Calculated properties

With r2SCAN, we obtain for YPd2Sn2 (space group P4/nmm, tetragonal) an E_form of -0.7 eV atom⁻¹. Calculations on Sr4Au2N (100) (space group I4/mmm, tetragonal) (t_film = 7.6 Å) with HSE06 yield an E_vac − E_F of 2.5 eV. With HSE06, we obtain for La2Rh3PtP4 (space group C222, orthorhombic) an electronic density of states near the Fermi level (within about 0.4 eV) of 0.396 states/eV per atom. With PBEsol, we obtain for V5Ru2Fe (space group I4/mmm) a single-crystal elastic constant C33 of 453.9 GPa, a single-crystal elastic constant C44 of 82.65 GPa, a Voigt-Reuss-Hill Poisson ratio ν_VRH of 0.318, a polycrystalline P-wave velocity of 6.837 km/s, an aggregate shear-wave velocity V_S of 3.534 km/s and a Θ_D (elastic) of 507.4 K. Calculations on Ti2MnIr2CoAl2 (space group P-4m2, tetragonal) with PBEsol+DMFT yield a largest long-lived d-shell local moment in the paramagnetic state of 0.569 μB and a max. instantaneous d moment of 1.950 μB. Calculations on neutral Ge_i in Sn3Ge8C3 (space group Cm, monoclinic) (supercell size: 42 atoms) with HISS yield an electronic density of states near the Fermi level (within about 0.4 eV) of 0.127 states/eV per atom. Calculations on ordered SrMg0.5Zn0.5 (11-20) (space group R3m, rhombohedral) (t_film = 7.1 Å) with r2SCAN yield an E_vac − E_F of 2.9 eV. Calculations on Mg3MnN3 (space group P-3, trigonal) with mTASK yield a highest spin moment of any atom of 2.210 μB. Calculations on Sb_S (site 1 of 2) in a sheet of ZrS2Br2 (dopant: Sb, 8.33%) with BEEF-vdW (remark: doubtful) yield an EA of 5.3 eV. Calculations on Cd_Hg (4-fold site) in HgS (space group Pmn2_1, orthorhombic) (1 in every 12 substituted) with HSE06+D3(BJ) yield a calculated largest spacing between adjacent energy levels near the Fermi level of 1.243 eV and a calculated energy gap between occupied and unoccupied states of 1.243 eV. In experiments on undoped HgS (P3221), the band gap is 2.0 eV. Calculations on Al2S3 (space group I4_1md, tetragonal) with TASK yield a calculated largest spacing between adjacent energy levels near the Fermi level of 4.576 eV and a calculated energy gap between occupied and unoccupied states of 4.576 eV. Experiment gives Al2S3 (α, P61) a band gap of 4.1 eV (300 K). With r2SCAN, we obtain for In_Al in TiAuAl (space group I4mm, tetragonal) (1 in every 9 substituted) a cell parameter a of 2.959 angstrom, a lattice parameter c of 11.27 angstrom, an average distance from the dopant site to its 12 nearest neighbors of 2.884 angstrom and an atomic volume change ΔΩ/Ω_0 of 1.656 %. With r2SCAN, we obtain for Hf4InTe8 (space group R-3m, rhombohedral) a cell parameter a of 8.019 angstrom and a lattice parameter c of 24.34 angstrom. Calculations on ZrTaSe2Te2 (space group P-3m1, trigonal) with optB88-vdW yield an electronic density of states near the Fermi level (within about 0.4 eV) of 0.413 states/eV per atom. Calculations on Te_As in Bi4As2S3 (space group P-3m1, trigonal) (1 in every 8 substituted) with SCAN (remark: doubtful: it includes the strain energy of another functional's geometry) yield a substitutional energy of 0.1 eV. With PBEsol, we obtain for Si_Sb in V6GeSb (space group Pm-3, cubic) (1 in every 4 substituted) a substitutional energy of -1.1 eV.